Calculated properties

formula & symmetry & case & lab value & theory & remark & result \\
\hline
Cu2SO & #69 & - & - & LDA & - & N(E) within ~0.4 eV of E_F 0.448 states/eV per atom \\
titanium nitride & - & +2.4% biaxial strain in the (111) plane, other dimensions held & unstrained TiN (Fm-3m): plasma energy 7 eV & r²SCAN & - & N(E) within ~0.2 eV of E_F 0.439 states/eV per atom; mean Fermi velocity ⟨v_F⟩ 6.819 10⁵ m/s; direction-averaged ω_p 7.511 eV; bare in-plane plasma frequency ω_p,ab 7.444 eV; Drude plasma energy ħω_p along the c axis 7.645 eV; directionally averaged resistivity–mean free path product 6.234 10⁻¹⁶ Ω m² \\
BaSr2Zn & #99 & - & - & PBEsol & - & incompressibility 16 GPa \\
CaSnS2 & #123 & - & - & SevenNet-l3i5 (machine-learned potential) & - & formation energy from the elements -1.26 eV atom⁻¹ \\
La2Rh3Ge & #166 & - & - & MACE-MPA-0 (machine-learned potential) & - & formation energy from the elements -0.86 eV atom⁻¹ \\
ZnCd3S2Se2 & #8 & - & - & HSE06 & - & avg. distance from Cd to its 4 NNs 2.594 angstrom; avg. distance from Zn to its 4 NNs 2.454 angstrom \\
BaNbNO2 & #99 & - & BaNbNO2 (alloy, Pm-3m): band gap 1.8 eV (optical absorption edge) & PBEsol+DMFT & - & computed electronic band gap 2.29 eV \\
Rb2LiIrI6 & #164 & - & - & optB88-vdW & - & volume per atom 38.3 Å³ per atom \\
W2Nb2S4Te3Se & #6 & - & - & HSE06 & - & computed electronic band gap 0.00 eV \\
Sr2LiO2Br & #166 & - & - & HSE06+BSE & - & exciton binding energy (lowest direct state) 0.784 eV; lowest optically allowed excitonic transition energy 4.041 eV; 589 nm refractive index with excitonic contributions included 1.933 \\
Pt2RhCu3 & #123 & - & - & vdW-DF2 & - & N(E) within ~0.2 eV of E_F 1.081 states/eV per atom; spin polarization ratio near the Fermi energy -24.31 %; maximum spin magnetic moment on a single atom 0.581 Bohr magnetons \\
TiAl3-type VPt3 & - & +0.75% uniaxial strain along [110] & - & PBEsol+DMFT & - & largest paramagnetic-state d-shell local moment at long times 0.668 Bohr magnetons; largest instantaneous d-shell moment m_inst 1.980 Bohr magnetons; mass enhancement factor 1.399 \\
VNbCN & #129 & - & - & PBEsol & - & lowest optical-branch frequency at the BZ center (negative for an imaginary mode) 123.9 cm^-1 \\
Pt3S2Se2Te2 & #8 & - & - & PBEsol & - & formation energy from the elements -0.39 eV atom⁻¹ \\
SnSi3Ge6 & #8 & +1.12% shear strain between [010] and [100] & - & PBEsol & without LO-TO splitting & top zone-centre optical mode 392 cm^-1 \\
YZr5Al4 & #123 & - & - & r²SCAN+D3(BJ)-ATM & - & formation energy from the elements -0.35 eV atom⁻¹ \\
CaRhNiPb2 & #119 & - & - & r²SCAN & - & formation energy from the elements -0.18 eV atom⁻¹ \\
Ca2Y6Ga3Si & #107 & - & - & HSE06 & - & computed electronic band gap 0.00 eV \\
Ba2LaRuO6 & #2 & -0.5% biaxial strain in the (100) plane & unstrained Ba2LaRuO6 (P-1): ordered moment 1.96 μB (powder, for Ru, neutron diffraction) & r²SCAN+rVV10 & not the ground state & maximum spin magnetic moment on a single atom 1.809 Bohr magnetons; strain energy per atom 0.405 meV per atom; average in-plane stress (tensile positive) -0.827 GPa \\
GaAl3Sb3As & #25 & +0.75% biaxial strain in the (100) plane & - & HSE06 & without LO-TO splitting & top zone-centre optical mode 346 cm^-1 \\
Ba4FeCoO6 & #12 & - & - & LDA & - & maximum spin magnetic moment on a single atom 2.772 Bohr magnetons \\
LaLuPS & #160 & - & - & r²SCAN & - & resistivity–mean free path product in the basal plane 17.64 10⁻¹⁶ Ω m²; ρ_0 × λ (∥ c) 16.87 10⁻¹⁶ Ω m² \\
CsKLi2ZrSe4 & #3 & - & - & PBEsol & - & lowest optical-branch frequency at the BZ center (negative for an imaginary mode) 23.40 cm^-1; one-third of the trace of the high-frequency dielectric tensor 4.244; orientationally averaged refractive index in the long-wavelength limit 2.060 \\
Al6PAs5 & C222 & -0.75% biaxial strain in the (001) plane & - & PET-MAD-S 1.6 (machine-learned potential) & - & volume per atom 22.3 Å³ per atom \\